Calculated properties

When Bi2OS2 (space group P21/c) is calculated with r²SCAN, the cell volume per atom is 22.0 Å^3/atom. When rhombohedral CsCoS2 (space group No. 160) (same cell size and shape as CsIrS2) is calculated with r²SCAN, the elastic-constant Debye temperature TD is 314.6 K. When MgZnSSe (space group R3m) is calculated with vdW-DF-C09, the direction-averaged hole mass mh (harmonic mean) is 0.421 m₀. When C4Si (space group R3m) (-2.4% uniaxial strain along [0001]) is calculated with MEAM (force field), the E(ε) − E(0) is 7.893 meV/atom and the applied uniaxial stress (σ > 0 for tension) is -15.49 GPa. When cubic cadmium polonide (CdPo) (space group No. 216) is calculated with DFT-LDA, the cell volume per atom is 36.6 Å^3/atom. In the lab, CdPo (F-43m) shows a volume of 37.01 Å³/atom (diffraction). We ran PET-OMAD-S+D3(BJ) (machine-learned potential) on monoclinic Sc6InGaAl4N12 (space group No. 8) and found that its formation energy is -1.43 eV per atom. When Cd3HgSeS3 (space group Ima2) is calculated with GW (G0W0@r2SCAN), the calculated bandgap is 1.24 eV. We ran r2SCAN+D3(BJ)-ATM on C2N2S (space group Pbca) (+3% biaxial strain in the (100) plane) and found that its average electron effective mass is 1.75 m₀. When Ta6ON5 (space group I4/mmm) is calculated with GGA-PBEsol (remark: without LO-TO splitting), the highest optical phonon frequency at Γ is 701 cm^-1. We ran HSE12s on tetragonal Mn4Co3Ni (space group No. 139) and found that its DOS near EF (about ±0.2 eV) is 0.626 states/eV per atom, its spin polarization near the Fermi level is -76.57 % and its max. atomic spin moment ms is 3.783 μ_B. When orthorhombic CaCoCu4O6 (space group No. 25) is calculated with r²SCAN (remark: doubtful), the DOS near EF (about ±0.4 eV) is 0.300 states/eV per atom, the spin polarization near the Fermi level is -8.71 % and the max. atomic spin moment ms is 2.650 μ_B. We ran GGA-PBEsol on orthorhombic CsLiSe (space group No. 63) and found that its cell volume per atom is 37.6 Å^3/atom.